(11-20) ordered Ga0.5Al1.5O3 surface (R-3, No. 148), 7.3 Å film
functional: PBE0@PBE
calculated lowest direct bandgap: 5.570 eV
experimental value: Ga0.5Al1.5O3 (alloy, R-3c): band gap = 7.88 eV (film, XPS energy-loss onset)

(010) La3LuO6 surface (Cm, No. 8), 3.8 Å film
functional: PBE
calculated lowest direct bandgap: 2.896 eV

brucite (H2MgO2), isolated sheet, 2 layers
functional: r2SCAN+rVV10
calculated lowest direct bandgap: 4.111 eV

Pt4O4SeS3 (P3m1, No. 156)
functional: HSE06@PBE
calculated lowest direct bandgap: 1.555 eV

γ-InSe (R3m, No. 160), isolated sheet, 2 layers
functional: HSE06@PBE
calculated lowest direct bandgap: 1.736 eV
experimental value: bulk InSe (rhombohedral, R3m): smallest direct gap = 1.35 eV

CuPt-ordered InGaSb2 (R3m), (11-20) surface, 8.9 Å film
functional: MS2
calculated lowest direct bandgap: 1.026 eV
experimental value: bulk Ga0.5In0.5Sb (alloy, F-43m): band gap = 0.43 eV

(11-20) CuPt-ordered GaP0.5As0.5 surface (R3m, No. 160), 6.0 Å film
functional: HSE06@PBE
calculated lowest direct bandgap: 1.270 eV
experimental value: GaP0.5As0.5 (alloy, F-43m): smallest direct gap = 2.04 eV (polycrystal, 1e+17 carriers per cm³, 300 K, electroreflectance)

(11-20) Al2NP surface (R3m, No. 160), 3.4 Å film
functional: PBE
calculated lowest direct bandgap: 2.832 eV

rock-salt SrS (Fm-3m, No. 225)
functional: PBEsol
calculated lowest direct bandgap: 2.699 eV
experimental value: smallest direct gap = 4.83 eV (NaCl structure, 2 K, at X)

(11-20) HgCd2S2Se surface (P3m1, No. 156), 4.2 Å film
functional: PBE+D3(BJ)
calculated lowest direct bandgap: 1.713 eV

ordered Hf0.5Zr0.5O2 (I41/a, No. 88)
functional: HSE06@PBE
calculated lowest direct bandgap: 6.249 eV

NaBiO2 (C2/c, No. 15)
functional: HSE06@PBE
calculated lowest direct bandgap: 1.969 eV

(110) zinc-blende GaN surface (F-43m, No. 216), 6.4 Å film
functional: PBEsol
calculated lowest direct bandgap: 1.782 eV
experimental value: bulk GaN (cubic, F-43m): band gap = 3.3 eV

orthorhombic tridymite (SiO2) (C2221, No. 20), (110)-oriented surface, 4.4 Å film
functional: HSE06@PBE
calculated lowest direct bandgap: 7.278 eV
experimental value: bulk SiO2 (P42/mnm): optical gap = 8.75 eV (single crystal, 290 K, optical absorption threshold)

NaNbO3 (R3c, No. 161)
functional: HSE06@PBE
calculated lowest direct bandgap: 4.575 eV
experimental value: NaNbO3 (Pbcm): smallest direct gap = 4.45 eV (295 K, spectroscopic ellipsometry)

WSTe (R3m, No. 160), isolated sheet, 2 layers
functional: HSE06@PBE
calculated lowest direct bandgap: 1.069 eV